{"compound": "Fe5Si3", "space_group": "Im-3m", "measured": "Fe5Si3 (P63/mcm): formation enthalpy = -245 kJ/mol, or -0.317 eV/atom (298 K)", "method": "mBEEF", "remark": "doubtful: it includes the strain energy of another functional's geometry", "E_f [eV/atom]": -0.35}
{"compound": "SnZn4Sc3Si", "space_group": "P-6", "method": "HSE06", "longitudinal wave speed c_L in a polycrystal [km s⁻¹]": 5.593, "shear sound speed (polycrystalline) [km s⁻¹]": 3.398, "Debye temperature from elastic constants [K]": 426.9}
{"compound": "ZnRh2Y2(010)", "space_group": "C2/c", "system": "thickness t = 8.0 Å", "method": "SG4", "work function [eV]": 3.29}
{"compound": "Y6Sb5Se", "space_group": "C2/m", "method": "MACE-MPA-0 (machine-learned potential)", "lowest zone-center optical phonon frequency (negative if imaginary) [1/cm]": 65.05}
{"compound": "Nb3Zr3C2N4", "space_group": "P4mm", "system": "neutral niobium on the zirconium site (NbZr) (site 1 of 3), 48-atom supercell, elemental reference states", "method": "r²SCAN", "formation enthalpy [eV]": 1.61}
{"compound": "TiHf5N5", "space_group": "C2/m", "system": "neutral nitrogen monovacancy (VN) (site 1 of 3), 33-atom supercell, elemental reference states", "method": "r²SCAN", "remark": "doubtful", "formation enthalpy [eV]": 3.57}
{"compound": "PtCoFe6", "space_group": "Pmmm", "method": "PBEsol", "DOS within ~0.4 eV of E_F [states/eV per atom]": 0.788, "spin polarization ratio near the Fermi energy [%]": -35.71, "maximum site-projected spin moment [Bohr magnetons]": 2.777}
{"compound": "Ga2In2BAs5(100)", "space_group": "I-4m2", "system": "thickness t = 4.0 Å", "method": "HSE06", "computed minimum direct energy gap [eV]": 1.245}
{"compound": "NiSc5Mg4", "space_group": "P4/mmm", "method": "r²SCAN+rVV10", "computed energy gap [eV]": 0.00}
{"compound": "Sc3Se2S(001)", "space_group": "Immm", "system": "thickness t = 11.4 Å", "method": "PBEsol", "work function [eV]": 3.26}
{"compound": "NiPt4Co3(100)", "space_group": "I4/mmm", "system": "thickness t = 9.4 Å", "method": "HISS", "computed energy gap [eV]": 0.00}
{"compound": "Bi2CdCa2(100)", "space_group": "Cmc21", "system": "thickness t = 7.1 Å", "method": "PBEsol", "surface energy per unit area [J/m2]": 0.76}
{"compound": "AlRu2La2", "space_group": "Immm", "system": "neutral lanthanum on the aluminum site (LaAl), 35-atom supercell", "method": "HSE06", "DOS within ~0.4 eV of E_F [states/eV per atom]": 0.468}
{"compound": "InCuAgAu(11-20)", "space_group": "P3m1", "system": "thickness t = 4.5 Å", "method": "SOGGA", "work function [eV]": 4.57}
{"compound": "ZrHf2S2Se4", "space_group": "C2/m", "system": "two-dimensional structure, 2-layer stack", "method": "LDA", "EA [eV]": 5.40}
{"compound": "double perovskite InOsCa2O6", "system": "aluminum replacing indium (AlIn), 1 of 4 replaced", "method": "r²SCAN+D3(BJ)-ATM", "remark": "not the ground state", "total spin moment m_s of the cell [Bohr magnetons]": 12, "maximum site-projected spin moment [Bohr magnetons]": 1.601}
{"compound": "A15 Nb3Te", "method": "rSCAN", "DOS within ~0.4 eV of E_F [states/eV per atom]": 0.491}
{"compound": "scheelite VScO4(001)", "system": "thickness t = 7.9 Å", "measured": "bulk VScO4 (I41/amd): optical gap = 3.49 eV (77 K, lowest band of the luminescence excitation spectrum)", "method": "HSE06", "computed energy gap [eV]": 4.04}
{"compound": "post-perovskite CoNaF3", "system": "oxygen replacing fluorine (OF) (site 1 of 2), 1 of 18 replaced", "method": "r²SCAN", "total spin moment m_s of the cell [Bohr magnetons]": 19, "maximum site-projected spin moment [Bohr magnetons]": 2.805}
{"compound": "ZnCd4SSe4(11-20)", "space_group": "R3m", "system": "thickness t = 8.4 Å", "method": "HISS", "EA [eV]": 3.91}
{"compound": "TaCo2Al", "space_group": "Fm-3m", "system": "(110) surface, 4.2 Å film", "method": "PBEsol", "magnetic moment [μB per atom]": 0.00}
{"compound": "La2PTe", "space_group": "R3m", "method": "r²SCAN+rVV10", "DOS within ~0.4 eV of E_F [states/eV per atom]": 0.495}
{"compound": "MgCdZn4O6", "space_group": "Pm", "system": "Li substituting for Mg, 1 in 4", "method": "r²SCAN+D3(BJ)-ATM", "ΔE_sub [eV]": 3.25}
{"compound": "Ag6Au8Pt", "space_group": "R-3", "system": "neutral platinum on the gold site (PtAu) (next to 5 Ag, 7 Au and 1 Pt), 30-atom supercell, elemental reference states", "method": "PBEsol", "formation enthalpy [eV]": 0.20}
{"compound": "ZnCo3Sc4", "space_group": "P4/mmm", "system": "cadmium replacing zinc (CdZn), 1 of 4 replaced", "method": "PBEsol", "DOS within ~0.4 eV of E_F [states/eV per atom]": 0.589, "spin polarization ratio near the Fermi energy [%]": 8.14, "maximum site-projected spin moment [Bohr magnetons]": 0.409}
{"compound": "Co12MoTaTi2", "space_group": "Fmm2", "method": "EAM (force field)", "shear sound speed (polycrystalline) [km s⁻¹]": 2.224, "Debye temperature from elastic constants [K]": 323.0}
{"compound": "Nb4W3", "space_group": "P1", "system": "neutral W vacancy (next to 9 Nb and 5 W), 35-atom cell, W-rich", "method": "r²SCAN", "formation enthalpy [eV]": 3.45}
{"compound": "Sc5GeS5(010)", "space_group": "C2/m", "system": "thickness t = 7.8 Å", "method": "r²SCAN", "surface energy per unit area [J/m2]": 0.65}
{"compound": "Ga2CuSc", "space_group": "Cmcm", "system": "gold replacing copper (AuCu), 1 of 8 replaced", "method": "r²SCAN", "ΔE_sub [eV]": -0.38}
{"compound": "Co4ScSb2", "space_group": "P42/mnm", "method": "PBEsol", "C13 [GPa]": 119.8, "C33 [GPa]": 222.2, "C44 [GPa]": 72.65, "maximum site-projected spin moment [Bohr magnetons]": 0.786, "Voigt-Reuss-Hill Poisson ratio ν_VRH": 0.343, "longitudinal wave speed c_L in a polycrystal [km s⁻¹]": 5.008}
{"compound": "Zr2Sc2N3(001)", "space_group": "C2/m", "system": "thickness t = 10.9 Å", "method": "SOGGA", "remark": "doubtful: it includes the strain energy of another functional's geometry", "surface energy per unit area [J/m2]": 2.22}
{"compound": "Pt6HfSc", "space_group": "P4/mmm", "system": "neutral hafnium on the scandium site (HfSc), 32-atom supercell, elemental reference states", "method": "MACE-MPA-0 (machine-learned potential)", "formation enthalpy [eV]": -0.19}